Simulation summary

- Pt in Fm-3m: DFT-PBE C44 76.37 GPa, isotropic Poisson ratio (VRH) 0.383, longitudinal wave speed cL in a polycrystal 4.024 km/s, speed of sound (shear waves, polycrystal) 1.751 km/s, θD from the mean sound velocity 235.2 K [expt.: C44 76.5 GPa (single crystal, 300 K), Poisson's ratio 0.39, longitudinal speed of sound 4.08 km/s (polycrystal), transverse speed of sound 1.79 km/s (ultrasonic), Debye temperature 230 K (approximate value)]
- ZrTa7C8 in I4/mmm: MACE-MPA-0 (machine-learned potential) C44 190.7 GPa
- trigonal Al₃AsSb₂ in P3m1, No. 156: PET-OMAD-S (machine-learned potential) C44 25.92 GPa
- TiMo2AlCo8 in P3m1: EAM (force field) C44 40.00 GPa
- tetragonal Mg₅ZnS₆ in P4/mmm, No. 123: MACE-MPA-0 (machine-learned potential) C44 50.80 GPa
- hexagonal Ti₃Co₃Ge₂Si in P6̄, No. 174: PET-OMat-S (machine-learned potential) C44 102.3 GPa
- tetragonal Al₃Sb₂Bi in I4̄m2, No. 119: PET-OMat-S (machine-learned potential) C44 34.16 GPa
- tetragonal KLaMoO₄ in P4/nmm, No. 129: MACE-MPA-0 (machine-learned potential) C44 33.60 GPa, isotropic Poisson ratio (VRH) 0.306, longitudinal wave speed cL in a polycrystal 4.955 km/s, speed of sound (shear waves, polycrystal) 2.618 km/s, θD from the mean sound velocity 347.1 K